crystal & space group & case & measured & functional & remark & volume per atom [Å³ per atom] \\
\hline
zinc blende beryllium sulphide & - & - & - & r2SCAN+D3(BJ) & - & 14.3 \\
rock salt calcia & Fm3̄m & - & volume 13.91 Å³/atom (diffraction) & r²SCAN & - & 13.9 \\
O3-NaScO2 & R-3m & -1% biaxial strain in the (0001) plane & unstrained NaScO2 (R-3m): volume 11.77 Å³/atom (diffraction) & PET-OMat-S (machine-learned potential) & - & 11.8 \\
ordered K₂Te₀.₅Se₀.₅ & P4/mmm & - & - & GGA-PBEsol & - & 40.5 \\
Cs2NaSbCl6 double perovskite & Fm-3m & - & - & PET-OMat-S (machine-learned potential) & - & 32.9 \\
zirconium dichloride (ZrCl₂) & Fm3̄m & - & ZrCl2 (R3m): volume 21.33 Å³/atom (diffraction) & PET-OMat-S (machine-learned potential) & - & 22.1 \\
fcc palladium & - & - & volume 14.71 Å³/atom (diffraction) & r2SCAN+rVV10 & - & 14.8 \\
KO₃Br & R3m & - & volume 16.95 Å³/atom (diffraction) & GGA-PBEsol & - & 16.6 \\
AuInSb & P4/nmm & - & - & r²SCAN & - & 25.1 \\
LiCu₂Ge & Fm3̄m & - & volume 12.78 Å³/atom (diffraction) & DFT-LDA & - & 11.9 \\
TiWMoNi & F4̄3m & - & - & DFT-LDA & - & 13.9 \\
ordered Mg₀.₅Zn₀.₅O & P6̄m2 & uniaxial strain ε = +2% along [11̄00] & - & rigid-ion Morse (force field) & - & 11.0 \\
tetragonal perovskite lead titanium oxide & - & at 20 GPa & PbTiO3 (P4mm) at ambient pressure: volume 12.63 Å³/atom (diffraction) & DFT-LDA & - & 10.9 \\
BaCu₂Se₂ & I4/mmm & - & volume 21.52 Å³/atom (diffraction) & CHGNet 0.3.0 (machine-learned potential) & - & 21.9 \\
wulfenite (lead(II) molybdate) & - & - & volume 14.88 Å³/atom (diffraction) & DFT-LDA & - & 13.9 \\
PtRuAgAl & F-43m & - & - & GGA-PBE & - & 15.2 \\
ordered Cs₀.₂₅Rb₀.₇₅Br & Pm3̄m & - & - & GGA-PBEsol & - & 41.9 \\
delta-titanium mononitride & - & - & volume 9.49 Å³/atom (diffraction) & GFN1-xTB (tight binding) & - & 9.2 \\
D022 TiAl3 & I4/mmm & -1% uniaxial strain along [110] & - & EAM (force field) & doubtful: it relaxed to a cell whose proportions differ from the given one's by over 8% & 16.6 \\
cristobalite-type boron arsenate & I4̄ & under biaxial strain of +1% in the (001) plane & unstrained BAsO4 (I-4): volume 11.26 Å³/atom (diffraction) & GGA-PBEsol & - & 11.7 \\
NbSiAs & P4/nmm & at 4 GPa & NbSiAs (P4/nmm) at ambient pressure: volume 16.04 Å³/atom (diffraction) & r²SCAN & - & 15.8 \\
211 MAX phase vanadium aluminum carbide & - & at 12 GPa & - & r²SCAN & - & 11.2 \\
AgNi₂Sn & Fm3̄m & - & - & GGA-PBEsol & - & 14.1 \\
YSeH & P6̄m2 & uniaxial strain ε = +2.4% along [112̄0] & - & optB86b-vdW & - & 16.6 \\
β-cristobalite SiO2 & I-42d & - & SiO2 (P3221): volume 12.56 Å³/atom (diffraction) & DFT-LDA & - & 14.7 \\
rock-salt NbC & Fm-3m & +2.4% uniaxial strain along [110] & unstrained NbC (Fm-3m): volume 11.16 Å³/atom (diffraction) & RPBE & - & 11.6 \\
ordered AlP₀.₅Sb₀.₅ & R3m & - & - & r²SCAN & - & 24.7 \\
AlB2-type hafnium diboride & P6/mmm & - & volume 9.90 Å³/atom (diffraction) & GGA-PBEsol & - & 9.7 \\
alpha-Sn & Fd-3m & - & volume 34.19 Å³/atom (diffraction) & PET-OMAD-S (machine-learned potential) & - & 34.8 \\
B2 CoAl & Pm-3m & +2% uniaxial strain along [001] & - & r²SCAN & - & 11.3 \\
antifluorite potassium telluride & - & at 4.5 GPa & K2Te (Fm-3m) at ambient pressure: volume 46.50 Å³/atom (diffraction) & revTPSS & - & 37.6 \\
B1 lead sulphide & - & - & volume 25.86 Å³/atom (120 K, diffraction) & GGA-PBEsol & - & 25.7 \\